Simulation summary

## ordered Sc₀.₆Al₀.₄N [No. 119]
r2SCAN+rVV10 results
CBM effective mass: 0.89 mₑ

## CoMnO₆Y₂ [No. 148]
HSE06 results
DOS within ~0.2 eV of E_F: 0.126 states/eV per atom
spin polarisation near the Fermi level: 100 %
maximum spin magnetic moment on a single atom: 3.276 μB

## F₆GeSr [No. 225]
r2SCAN-L results
CBM effective mass: 0.68 mₑ

## Fe6InSi [R-3m]
PET-OMat-S (machine-learned potential) results
K_0: 129 GPa

## Co₃Ge₃Pd₂ [No. 156]
MACE-MPA-0 (machine-learned potential) results
lowest zone-center optical phonon frequency (negative if imaginary): 41.40 cm^-1

## AsC₂Mn₄Sn [No. 187], in the Mn₄GeC₂As lattice
PBEsol results
average distance from each atom to its closest neighbor: 2.096 angstrom
average distance from the Sn site to its 6 nearest neighbors: 2.681 angstrom

## Cs₂F₆Ir [No. 225], (111) plane strained biaxially by +2%
vdW-DF-C09 results
magnetic moment per atom: 0.1 μB/atom

## ordered In₀.₇₅Ga₀.₂₅Se [No. 156], uniaxial strain ∥ [112̄0]: -1.6%
LDA results
theoretical band gap E_g: 0.3 eV

## ordered Ti₁.₅Hf₁.₅C₂ [No. 156]
optPBE-vdW results
average volume per atom: 14 Å3/atom

## PbBi2HfO6 [R3]
PBEsol results
remark: doubtful: the cell is unstable against strain in DFT
Voigt–Reuss–Hill shear modulus: 16.08 GPa
Young's modulus E in the Hill approximation: 45.46 GPa
C11: 158.5 GPa
C12: 136.7 GPa
C13: 64.76 GPa
C33: 73.81 GPa

## CrCuS₃Sr [No. 11], moments aligned in the same direction
LDA (VWN)+U results
maximum spin magnetic moment on a single atom: 2.944 μB

## ClFeO [No. 13]
rVV10 results
average volume per atom: 16 Å3/atom
experiment: ClFeO (Pmmn): volume = 16.47 Å³/atom (diffraction)

## Ti4FeCo3 [I4/mmm], I4/mmm order with 42% unlike pairs
PBEsol results
mass per unit volume: 6.997 g/cm^3
average distance from each atom to its closest neighbor: 2.533 angstrom
a-axis lattice constant: 4.148 angstrom
unit-cell parameter c: 23.40 angstrom

## Mn2IrNi3Ga2 [P-4m2]
LDA results
average volume per atom: 12 Å3/atom

## As₂Ba₂MnNNi [No. 1], 120° spiral magnetic order
r2SCAN results
magnetic moment per atom: 0.0 μB/atom

## CoF₆Hf [No. 148]
PET-OMat-S (machine-learned potential) results
K_0: 34 GPa

## Zn3Hg2S4Te [Imm2], -1.6% biaxial strain in the (001) plane
PET-MAD-S 1.6 (machine-learned potential) results
average volume per atom: 23 Å3/atom

## F₂O₂Pd [No. 2], at a pressure of 0.5 GPa
GW (G₀W₀@r2SCAN) results
theoretical band gap E_g: 2.6 eV

## Cd₈SSe₂Te₅ [No. 25]
AM05 results
remark: doubtful: it includes the strain energy of another functional's geometry
formation energy: -0.4 eV/atom

## ordered In₀.₆Ga₀.₄As [No. 5]
r2SCAN results
average distance from the As site to its 4 nearest neighbors: 2.570 angstrom

## Cd₂PbS₃ [No. 156], in the PbCd₂Se₃ lattice
HSE06 results
theoretical direct band gap: 1.856 eV

## GaS [No. 166], (101̄0) plane strained biaxially by -1%
HSE06+D3 results
theoretical direct band gap: 2.730 eV
m_h* (harmonic average over directions): 0.488 mₑ
energy relative to the unstrained structure: 1.443 meV/atom
mean in-plane normal stress in the tension-positive convention: -0.555 GPa
experiment: GaS (3-layer polytype, R-3m): band gap = 2.55 eV (film, room-temperature photoluminescence)

## Ni₈Si [No. 139]
r2SCAN results
speed of sound (shear waves, polycrystal): 3.363 km/s
elastic-constant Debye temperature T_D: 511.9 K

## VCo [Pm-3m], +3% uniaxial strain along [111], other dimensions held
r2SCAN results
magnetic moment per atom: 1.0 μB/atom

## B₄RuU [No. 65]
SevenNet-l3i5 (machine-learned potential) results
formation energy: -0.5 eV/atom

## Ga₄N₃P [No. 160], at a pressure of 8 GPa
SCAN results
DOS within ~0.2 eV of E_F: 0.048 states/eV per atom

## AlBaCaO₆Ru [No. 216]
PBEsol+DMFT results
remark: not the ground state
largest long-lived d-shell local moment in the paramagnetic state: 2.271 μB
max. instantaneous d moment: 2.601 μB

## Ca₂GeS₃ [No. 15]
r2SCAN results
average distance from the Ca site to its 6 nearest neighbors: 2.841 angstrom

## Nb2CoIrSi2 [P-4m2]
PBEsol results
formation energy: -0.7 eV/atom

## ZrTiFe2Ir2Ga2 [P-4m2]
PBEsol results
DOS within ~0.2 eV of E_F: 0.189 states/eV per atom

## NiTa₃ [No. 223]
PBEsol results
Voigt–Reuss–Hill shear modulus: 101.7 GPa
Young's modulus E in the Hill approximation: 264.3 GPa
C11: 437.9 GPa
C12: 109.4 GPa
C44: 73.07 GPa
Poisson's ratio (Hill): 0.299

## 4H-CGe, uniaxial strain ∥ [0001]: -1.5%
RS-DDH results
theoretical direct band gap: 4.009 eV